{"compound": "Sc₀.₂₅Ga₀.₇₅TaO₄", "space_group": "P2/c", "system": "random alloy", "method": "r²SCAN", "volume [Å³/atom]": 10.9}
{"compound": "La₃InO₃", "space_group": "C2/m", "method": "r²SCAN", "volume [Å³/atom]": 22.7}
{"compound": "BaCr0.25Co0.75P2O7", "space_group": "P-1", "system": "random alloy", "method": "r2SCAN+U", "volume [Å³/atom]": 13.2}
{"compound": "pyrochlore La2Hf2O7", "space_group": "Fd-3m", "method": "r²SCAN", "volume [Å³/atom]": 14.2}
{"compound": "C₁₁H₁₆Ag₄I₄N₄", "space_group": "P2/c", "method": "r2SCAN+rVV10", "volume [Å³/atom]": 13.5}
{"compound": "Ni₀.₇₆₇Nb₀.₂₃₃B", "space_group": "Cmcm", "system": "random alloy", "method": "r²SCAN", "remark": "The cell didn't keep the structure that is given, since its atoms moved up to 1.1 Å from their sites, so its values are those of a distorted form", "volume [Å³/atom]": 8.9}
{"compound": "molybdenum diarsenide", "space_group": "C2/m", "method": "r²SCAN", "volume [Å³/atom]": 17.0, "observed": "MoAs2 (C2): volume 16.77 Å³/atom (diffraction)"}
{"compound": "Ti4Ta2C5", "space_group": "C2/m", "method": "r²SCAN", "volume [Å³/atom]": 11.4}
{"compound": "Ga₀.₂₅Mn₀.₇₅Pd₂", "space_group": "Pnma", "system": "random alloy", "method": "r²SCAN", "volume [Å³/atom]": 14.8}
{"compound": "MgZn3O4", "space_group": "Pmn21", "method": "r²SCAN", "volume [Å³/atom]": 11.8}
{"compound": "LuBiSn2O7", "space_group": "Fd-3m", "system": "random alloy", "method": "r²SCAN", "remark": "The cell didn't keep the structure that is given, since the atoms of one kind of site moved 0.22 Å together, so its values are those of a distorted form", "volume [Å³/atom]": 13.2}
{"compound": "Sr₄Ni", "space_group": "Cmce", "method": "r2SCAN+rVV10", "volume [Å³/atom]": 43.9}